Computed values

Formula, Symmetry, lab value, Functional, Result
NiGa2CrO6, C2/c, -, HSE06, magnitude of the largest Cr magnetic moment within atomic spheres 1.78 Bohr magnetons; magnitude of the largest Ni magnetic moment within atomic spheres 1.69 Bohr magnetons
MnTcBr6, "P-31m, No. 162", -, HSE06, magnitude of the largest Mn magnetic moment within atomic spheres 4.49 Bohr magnetons; magnitude of the largest Tc magnetic moment within atomic spheres 2.25 Bohr magnetons
Cs2KPd3F12, C2, -, HSE06, magnitude of the largest Pd magnetic moment within atomic spheres 0.62 Bohr magnetons; magnitude of the largest F magnetic moment within atomic spheres 0.12 Bohr magnetons
CsKFe2Br8, P-1, -, HSE06, magnitude of the largest Fe magnetic moment within atomic spheres 3.93 Bohr magnetons; magnitude of the largest Br magnetic moment within atomic spheres 0.14 Bohr magnetons
RbPd(SO4)2, "P-1, No. 2", -, HSE06, magnitude of the largest Pd magnetic moment within atomic spheres 0.44 Bohr magnetons
CrTiO4, "C2/m, No. 12", -, HSE06, magnitude of the largest Cr magnetic moment within atomic spheres 1.64 Bohr magnetons; magnitude of the largest O magnetic moment within atomic spheres 0.14 Bohr magnetons
FrGdMo2O8, "P2/c, No. 13", -, HSE06, magnitude of the largest Gd magnetic moment within atomic spheres 6.88 Bohr magnetons
KNa2SnF8, "P2/m, No. 10", -, HSE06, magnitude of the largest F magnetic moment within atomic spheres 0.48 Bohr magnetons
CoSO4, "I-4, No. 82", "CoSO4 (Pnma): ordered moment = 3.22 μB (for Co, 4.2 K, neutron diffraction)", HSE06, magnitude of the largest Co magnetic moment within atomic spheres 2.55 Bohr magnetons
Rb2VBr2Cl4, "I4/mmm, No. 139", -, HSE06, magnitude of the largest V magnetic moment within atomic spheres 0.96 Bohr magnetons
Cs2Co2Mo3O12, "P2_12_12_1, No. 19", -, HSE06, magnitude of the largest Co magnetic moment within atomic spheres 2.64 Bohr magnetons
CoGa2O4, "Imma, No. 74", -, HSE06, magnitude of the largest Co magnetic moment within atomic spheres 2.60 Bohr magnetons
La3Al2CrO9, "P-3m1, No. 164", -, HSE06, magnitude of the largest Cr magnetic moment within atomic spheres 2.37 Bohr magnetons
Li2TlCeBr6, R3, -, HSE06, magnitude of the largest Ce magnetic moment within atomic spheres 0.99 Bohr magnetons
Rb2TlCrF6, "Fm-3m, No. 225", -, HSE06, magnitude of the largest Cr magnetic moment within atomic spheres 2.43 Bohr magnetons
La7PdCl12, "P-1, No. 2", -, HSE06, magnitude of the largest La magnetic moment within atomic spheres 0.53 Bohr magnetons